crystal & symmetry & theory & bulk modulus [GPa] & experiment \\
\hline
Cs$_{4}$RbBiNbO$_{3}$ & Pca2$_{1}$, no. 29 & r2SCAN+rVV10 & 10 & - \\
Ru$_{3}$Zn & Pbcm, no. 57 & r²SCAN & 248 & - \\
LaY$_{2}$O$_{4}$ & Cmcm, no. 63 & r²SCAN & 149 & - \\
Pt$_{2}$AuAl & P4/mbm, no. 127 & r²SCAN & 201 & - \\
ScCu$_{4}$Ga & F-43m, no. 216 & DFT-LDA & 151 & - \\
Zr$_{4}$Mn$_{3}$Fe$_{2}$Ni$_{2}$Ru & Amm2, no. 38 & r²SCAN & 132 & - \\
SrCa$_{3}$Ni$_{13}$ & R3m, no. 160 & r²SCAN & 86 & - \\
MoCrAl$_{3}$Si & Pc, no. 7 & GGA-PBEsol & 141 & - \\
β-Ta$_{3}$Ge & - & r2SCAN+rVV10 & 218 & - \\
LiAg$_{3}$Ge$_{2}$O$_{6}$ & P6$_{3}$/mcm, no. 193 & r²SCAN & 141 & - \\
magnesium ferrite (MgFe$_{2}$O$_{4}$) & R-3m, no. 166 & r2SCAN+U+rVV10 & 143 & MgFe2O4 (spinel, Fd-3m): bulk modulus 170.5 GPa (300 K, powder XRD equation of state) \\
YLF (LiYF$_{4}$) & Ia-3d, no. 230 & r²SCAN & 71 & LiYF4 (I41/a): bulk modulus 81 GPa (Voigt average of ultrasonic elastic constants) \\
Co21Ge2B6 & Fm-3m & r²SCAN & 232 & - \\
Mg$_{3}$In$_{2}$Si$_{3}$O$_{12}$ & P2$_{1}$/c, no. 14 & r²SCAN & 117 & - \\
MgWO4 & C2 & GGA-PBEsol & 104 & MgWO4 (P2/c): bulk modulus 144 GPa (single crystal, high-pressure single-crystal diffraction of Macavei and Schulz) \\
Cd3Si2Se6 & P-31c & r2SCAN+rVV10 & 44 & - \\
ZrCu$_{2}$Si$_{2}$ & Cmcm, no. 63 & r²SCAN & 137 & - \\
InAl2As3 & Cmc21 & r²SCAN & 70 & - \\
silver antimonate (AgSbO$_{3}$) & C2/m, no. 12 & r²SCAN & 99 & - \\
ScTaBC & Cmcm, no. 63 & r²SCAN & 214 & - \\
LiTiW3Si8N16 & R3m & r²SCAN & 115 & - \\
MgHf3N & P-3m1 & r²SCAN & 112 & - \\
Zr$_{2}$TiAl$_{3}$ & R-3m, no. 166 & r²SCAN & 117 & - \\
Y$_{2}$Mg$_{2}$Ru & I4/mmm, no. 139 & r²SCAN & 55 & - \\
Sc$_{3}$BO$_{2}$ & P6$_{3}$/mmc, no. 194 & r²SCAN & 156 & - \\
Ni$_{3}$Ga$_{3}$Bi & P-3m1, no. 164 & r²SCAN & 66 & - \\
NaSr$_{4}$Ir$_{12}$B$_{12}$ & F222, no. 22 & r²SCAN & 174 & - \\
Nb₂MoCN₂ & Pmm2, orthorhombic & r²SCAN & 341 & - \\
Ti$_{6}$GeSi & P-4, no. 81 & r²SCAN & 130 & - \\
ZnSc$_{4}$N$_{3}$ & P6$_{3}$/mmc, no. 194 & r²SCAN & 138 & - \\
calcium oxide (CaO) & - & r²SCAN & 117 & bulk modulus 111.2 GPa (powder) \\
Ni$_{7}$Sc$_{2}$O$_{10}$ & P-1, no. 2 & r2SCAN+U & 179 & - \\